Simulation summary

compound & space group & system & functional & remark & highest phonon wavenumber at q = 0 (without LO–TO splitting) [cm⁻¹] & experimental value \\
\hline
ZrIn$_3$ & No. 139 & biaxially strained by +2.4% in the (001) plane & GGA-PBEsol & without LO-TO splitting & 164 & - \\
Ti2InN & R-3m & - & MACE-MPA-0 (machine-learned potential) & without LO-TO splitting & 487 & - \\
KAu$_3$S$_2$ & No. 164 & - & GGA-PBEsol & without LO-TO splitting & 345 & - \\
Sc$_4$TiVCo$_6$ & No. 12 & - & GGA-PBEsol & without LO-TO splitting & 308 & - \\
ZrO$_2$ & No. 29 & - & r²SCAN & without LO-TO splitting & 724 & ZrO2 (monoclinic, P21/c): highest zone-centre phonon 753 cm⁻¹ (powder, Raman spectroscopy) \\
PbSi$_3$CGe$_3$ & No. 38 & +2.25% biaxial strain in (010), no Poisson relaxation & r²SCAN & without LO-TO splitting & 582 & - \\
ScZr$_2$HgN & No. 123 & - & HSE & without LO-TO splitting & 552 & - \\
Ag$_2$CdSiSeTe$_3$ & No. 8 & - & HSE & without LO-TO splitting & 384 & - \\